crystal	space group	system	functional	result	experiment
MgIn2Se4	Fd-3m	gap: G0W0, wavelength: 480, thickness: 500	an independent-particle absorption spectrum (r2SCAN+rVV10, shifted to G0W0's gap)	calculated energy of the absorption threshold above the fundamental gap 0.42 eV; index of refraction at 480 nm 3.00; optical anisotropy Δn (480 nm) 0.000	-
ottemannite Sn2S3	-	gap: HSE06, wavelength: 589, thickness: 500	an independent-particle absorption spectrum (r2SCAN+rVV10, shifted to HSE06's gap)	calculated energy of the absorption threshold above the fundamental gap 0.15 eV; index of refraction at 589 nm 3.34; optical anisotropy Δn (589 nm) 0.289	-
SnZrCl6	P-31c	gap: HSE06, wavelength: 589, thickness: 500	an independent-particle absorption spectrum (r2SCAN, shifted to HSE06's gap)	calculated energy of the absorption threshold above the fundamental gap 0.03 eV; index of refraction at 589 nm 2.05; optical anisotropy Δn (589 nm) 0.216	-
As2O3	Fdd2	gap: HSE06, wavelength: 589, thickness: 500	an independent-particle absorption spectrum (r2SCAN+rVV10, shifted to HSE06's gap)	calculated energy of the absorption threshold above the fundamental gap 0.01 eV; spread of the absorption onset energy E_onset between polarisations 0.51 eV; abs. coeff. (589 nm) 0.00 per μm; maximum theoretical power conversion efficiency (PCE) of a solar absorber layer 500 nm thick 0.0 %; index of refraction at 589 nm 1.93; optical anisotropy Δn (589 nm) 0.140	As2O3 (claudetite): refractive index 1.92 (at 589 nm, anisotropic crystal); As2O3 (claudetite, P21/c): size of the birefringence 0.14 (greatest minus least index)
MoAg2O4	Fd-3m	gap: HSE06, wavelength: 589, thickness: 500	an independent-particle absorption spectrum (r2SCAN+rVV10, shifted to HSE06's gap)	calculated energy of the absorption threshold above the fundamental gap 0.47 eV; spread of the absorption onset energy E_onset between polarisations 0.00 eV; abs. coeff. (589 nm) 0.00 per μm; maximum theoretical power conversion efficiency (PCE) of a solar absorber layer 500 nm thick 0.0 %; Abbe's number 19.9	-
spinel In2CdS4	-	gap: G0W0, wavelength: 480, thickness: 500	an independent-particle absorption spectrum (r2SCAN+rVV10, shifted to G0W0's gap)	calculated energy of the absorption threshold above the fundamental gap 0.36 eV; index of refraction at 480 nm 2.70; optical anisotropy Δn (480 nm) 0.000	refractive index 2.55
SrPb2PF11	P1	gap: HSE06, wavelength: 589, thickness: 500	an independent-particle absorption spectrum (r2SCAN+rVV10, shifted to HSE06's gap)	calculated energy of the absorption threshold above the fundamental gap 0.34 eV; spread of the absorption onset energy E_onset between polarisations 0.10 eV; abs. coeff. (589 nm) 0.00 per μm; maximum theoretical power conversion efficiency (PCE) of a solar absorber layer 500 nm thick 0.0 %; index of refraction at 589 nm 1.63; optical anisotropy Δn (589 nm) 0.018	-
Cs2NaInH6	Fm-3m	gap: G0W0, wavelength: 589, thickness: 500	an independent-particle absorption spectrum (r2SCAN, shifted to G0W0's gap)	calculated energy of the absorption threshold above the fundamental gap 1.73 eV; index of refraction at 589 nm 1.86; optical anisotropy Δn (589 nm) 0.000	-